{"formula": "LuYTl2Te3S", "sg": "Pm", "xc": "TPSS", "remark": "doubtful: it includes the strain energy of another functional's geometry", "heat of formation [eV atom⁻¹]": -1.19}
{"formula": "Sc2O", "sg": "P-3m1", "xc": "DFT (r2SCAN)", "density of electronic states g(E) within roughly 0.2 eV on either side of the Fermi level [states/eV per atom]": 0.877, "Fermi velocity averaged over the Fermi surface [10⁵ m/s]": 2.687}
{"formula": "TaNi5", "sg": "F-43m", "xc": "SevenNet-0 (machine-learned potential)", "bulk modulus B [GPa]": 217}
{"formula": "Sc3InN4", "sg": "I4/mmm", "xc": "hybrid DFT (HSE06)", "theoretical direct gap E_g,dir [eV]": 1.802}
{"formula": "ScVO4", "sg": "C2/m", "xc": "DFT (LDA)", "theoretical direct gap E_g,dir [eV]": 2.436, "measured": "ScVO4 (I41/amd): optical gap 3.49 eV (77 K, lowest band of the luminescence excitation spectrum)"}
{"formula": "TaNbMoP3", "sg": "R3", "xc": "PET-MAD-S 1.6 (machine-learned potential)", "volume [Å³/atom]": 15.3}
{"formula": "TaNb2C", "sg": "P6_3/mmc", "xc": "DFT (r2SCAN)", "D_calc [g cm⁻³]": 10.29, "mean NN distance [Å]": 2.397, "a-axis length [Å]": 3.071, "c lattice constant [Å]": 14.97, "Nb-site bond length averaged over the 3 nearest neighbours [Å]": 2.184}
{"formula": "In2SbSe", "sg": "P4/mmm", "xc": "hybrid DFT (HSE06)", "remark": "doubtful", "Fermi velocity averaged over the Fermi surface [10⁵ m/s]": 10.06}
{"formula": "Sc2VC2", "sg": "C2/c", "xc": "DFT (PBEsol)", "heat of formation [eV atom⁻¹]": -0.59}
{"formula": "TiV2TaSi4", "sg": "Pmm2", "xc": "MS2", "remark": "doubtful: it includes the strain energy of another functional's geometry", "heat of formation [eV atom⁻¹]": -0.27}
{"formula": "Ti3Pt", "sg": "Pm-3n", "case": "biaxial ε_∥ = +1%, (111) plane", "xc": "DFT (r2SCAN)", "a-axis length [Å]": 5.036, "D_calc [g cm⁻³]": 8.808, "mean NN distance [Å]": 2.586, "distance from platinum to the closest atom in its first coordination shell [Å]": 2.791, "longest Pt bond length in the first coordination shell [Å]": 2.840, "strain perpendicular to the (111) plane [%]": -1.170, "measured": "unstrained Ti3Pt (A15, Pm-3n): a = 5.032 Å"}
{"formula": "Cd2SnS3", "sg": "Immm", "xc": "PET-MAD-S 1.6 (machine-learned potential)", "bulk modulus B [GPa]": 66}
{"formula": "Ta2Co", "sg": "I4/mcm", "case": "biaxial ε_∥ = -3%, (001) plane", "xc": "DFT (LDA)", "volume [Å³/atom]": 14.2, "measured": "unstrained Ta2Co (I4/mcm): volume 15.49 Å³/atom (diffraction)"}
{"formula": "Au2CuAl3", "sg": "P-3m1", "xc": "MACE-MPA-0 (machine-learned potential)", "heat of formation [eV atom⁻¹]": -0.24}
{"formula": "ScYN2", "sg": "Pmmn", "case": "on the lattice of ScInN2", "xc": "revPBE0+SOC", "theoretical direct gap E_g,dir [eV]": 1.508}
{"formula": "ZrPtSe2Te2", "sg": "Pm", "xc": "r2SCAN+D3(BJ)", "density of electronic states g(E) within roughly 0.4 eV on either side of the Fermi level [states/eV per atom]": 0.166}
{"formula": "Na5InO4", "sg": "C2/m", "xc": "r2SCAN+D3(BJ)-ATM", "remark": "doubtful: it includes the strain energy of another functional's geometry", "heat of formation [eV atom⁻¹]": -1.50}
{"formula": "FeB2", "sg": "P6_3/mmc", "xc": "OFR2", "volume [Å³/atom]": 7.5, "measured": "FeB2 (P6/mmm): volume 8.12 Å³/atom (diffraction)"}
{"formula": "Cd6Se3STe2", "sg": "C2", "xc": "r2SCAN+D4", "orientationally averaged effective hole mass (harmonic average) [m₀]": 0.239, "ΔH_mix relative to Cd3Se2Te (I-4m2) and Cd3S2Te (I-4m2) [meV per atom]": 1.008}
{"formula": "Li2ScTlS2Se2", "sg": "P1", "xc": "DFT (LDA)", "remark": "doubtful: it includes the strain energy of another functional's geometry", "ΔH_mix relative to LiTlSSe (Cc) and LiScSSe (Cc) [meV per atom]": 8.660}
{"formula": "ε-InSe", "sg": "P-6m2", "case": "under uniaxial strain of +1.5% in the [11-20] direction", "xc": "vdW-DF3-opt2", "volume [Å³/atom]": 29.8}
{"formula": "Zn3Ag", "sg": "P-6m2", "xc": "r2SCAN+rVV10", "remark": "doubtful", "density of electronic states g(E) within roughly 0.2 eV on either side of the Fermi level [states/eV per atom]": 0.201, "Fermi velocity averaged over the Fermi surface [10⁵ m/s]": 12.13}
{"formula": "Al2PAs", "sg": "I-42d", "xc": "DFT (PBEsol)", "static dielectric constant κ": 11.0}
{"formula": "Ca3Mg3Ag2Au4", "sg": "Cm", "xc": "PET-OMat-S (machine-learned potential)", "polycrystalline transverse sound velocity [km s⁻¹]": 1.601, "Debye temperature from elastic wave velocities [K]": 188.4}